{"compound": "Zr2SnN", "space_group": "P63/mmc, hexagonal", "system": "(10-10) facet", "method": "DFT-r2SCAN", "γ_surf [J m-2]": 1.3}
{"compound": "Ag2HgSnTe3S", "space_group": "Cm", "method": "DFT-r2SCAN", "total magnetic moment per atom [Bohr magnetons per atom]": 0.0}
{"compound": "CrIn15Sb8P8", "space_group": "C2, monoclinic", "method": "r²SCAN+rVV10", "compression modulus [GPa]": 56}
{"compound": "UPtAl", "space_group": "P-62m, hexagonal", "expt.": "net moment 0.46 μB/atom (at a low temperature, from the magnetisation, on a single crystal)", "method": "DFT-r2SCAN", "total magnetic moment per atom [Bohr magnetons per atom]": 0.0}
{"compound": "PrUTe6", "space_group": "Amm2", "method": "r²SCAN+rVV10", "cell volume per atom [Å³ per atom]": 31}
{"compound": "Pt2ZnAl", "space_group": "P4/mmm", "method": "DFT-r2SCAN", "formation enthalpy [eV atom⁻¹]": -0.9}
{"compound": "NbCrAl", "space_group": "Amm2, orthorhombic", "method": "DFT (LDA)", "calculated energy gap [eV]": 0.0}
{"compound": "W", "space_group": "Im-3m", "system": "dilute Pd solute", "method": "DFT-r2SCAN", "enthalpy of solution of Pd substituting for W [eV]": 1.49, "ΔH_sol(Pd on W site) at saturation [eV]": 1.61, "volume change per Pd atom substituting for W [Å3]": -0.6, "binding energy E_bind of the Pd–vacancy pair (Pd on the W sublattice) [eV]": 0.63}
{"compound": "spinel magnesium orthogermanate", "system": "(310) facet", "method": "DFT-r2SCAN", "γ_surf [J m-2]": 1.9}
{"compound": "YSbSe3", "space_group": "P21/m, monoclinic", "system": "neutral vacant Sb site", "method": "r²SCAN+rVV10", "change in net magnetic moment per vacancy [Bohr magnetons]": 0.00}
{"compound": "cubic perovskite barium metastannate", "system": "(211) facet", "method": "DFT-r2SCAN", "γ_surf [J m-2]": 1.4}
{"compound": "HfZr2Ir", "space_group": "I-42m", "method": "DFT-r2SCAN", "surface energy for the energetically favored orientation and termination [J m-2]": 1.67}
{"compound": "AgZn4", "space_group": "P21/m, monoclinic", "method": "DFT-r2SCAN", "compression modulus [GPa]": 101}
{"compound": "Co16Ru47Cd", "space_group": "Cm, monoclinic", "method": "DFT-r2SCAN", "compression modulus [GPa]": 281}
{"compound": "one-dimensional long-period superstructure PdCu3", "space_group": "P4/mmm, tetragonal", "method": "DFT-r2SCAN", "formation enthalpy [eV atom⁻¹]": -0.1}
{"compound": "V64RhAl31C32", "space_group": "P-6m2", "method": "DFT-r2SCAN", "total magnetic moment per atom [Bohr magnetons per atom]": 0.0}
{"compound": "Hg5Te4Se", "space_group": "R3m, rhombohedral", "method": "DFT-r2SCAN", "D_calc [g/cm3]": 7.71, "formation energy ΔEcp relative to the most competing phases [meV atom⁻¹]": 10, "cohesive energy Ec [eV atom⁻¹]": 1.59, "density of states at the Fermi energy [per eV per atom]": 0.01}
{"compound": "pyrargyrite silver orthothioantimonite", "method": "r²SCAN+rVV10", "total magnetic moment per atom [Bohr magnetons per atom]": 0.0}
{"compound": "UPt3", "space_group": "Pm-3m, cubic", "system": "neutral vacant U site, U-rich conditions", "method": "DFT-r2SCAN", "defect formation enthalpy ΔHf [eV]": 3.3}
{"compound": "Ta2PtSe7", "space_group": "C2/m", "method": "r²SCAN+D4", "elongation of the Wulff polyhedron": 1.44, "particle flatness (Wulff model)": 2.9, "area fraction of the dominant facet family in the Wulff shape [%]": 63, "average surface energy of the equilibrium crystal shape [J m-2]": 0.29, "5 nm particle formation energy [eV atom⁻¹]": -0.651, "sphericity of the Wulff shape": 0.68}
{"compound": "AgInSeS", "space_group": "Cc, monoclinic", "method": "r²SCAN+rVV10", "total magnetic moment per atom [Bohr magnetons per atom]": 0.0}
{"compound": "Na3Ca3AlSb4", "space_group": "P63mc", "method": "r²SCAN+rVV10", "G [GPa]": 18, "modulus of elasticity in tension [GPa]": 46}
{"compound": "Cd5OS4", "space_group": "I-4, tetragonal", "method": "DFT-HSE06", "calculated energy gap [eV]": 1.7}
{"compound": "ZnBeSi2N4", "space_group": "I-4, tetragonal", "method": "DFT-r2SCAN", "depth of the hole polaron level [eV]": 0.63, "EST(h⁺) [eV]": 0.19}
{"compound": "ZrPdSi", "space_group": "Pnma, orthorhombic", "system": "(101) facet", "method": "DFT-r2SCAN", "γ_surf [J m-2]": 2.2}
{"compound": "HfTiSb", "space_group": "I4/mmm", "system": "(110) surface", "method": "DFT-r2SCAN", "work function Φ [eV]": 3.3}
{"compound": "Ba7Sr8Pb(O2)16", "space_group": "P1, triclinic", "method": "DFT-r2SCAN", "compression modulus [GPa]": 69}
{"compound": "Zn2GeS4", "space_group": "I-42m, tetragonal", "method": "DFT-r2SCAN", "G [GPa]": 28, "modulus of elasticity in tension [GPa]": 69}
{"compound": "K2PbIn2O6", "space_group": "Cmcm, orthorhombic", "method": "DFT-r2SCAN", "G [GPa]": 37, "modulus of elasticity in tension [GPa]": 96}
{"compound": "Mg2NbN3", "space_group": "C2/c", "method": "DFT-HSE06", "calculated min. direct gap [eV]": 3.02}
{"compound": "TaMo2", "space_group": "I4/mmm", "system": "(103) surface", "method": "r²SCAN+rVV10", "γ_surf [J m-2]": 3.4}
{"compound": "Ba2MgTeO6", "space_group": "Fm-3m", "system": "Mn on Mg's site", "method": "r²SCAN, against HSE06's band edges", "donor depth below Ec [eV]": 2.27, "ionisation energy of the defect's deepest level with respect to the closer band edge [eV]": 1.67}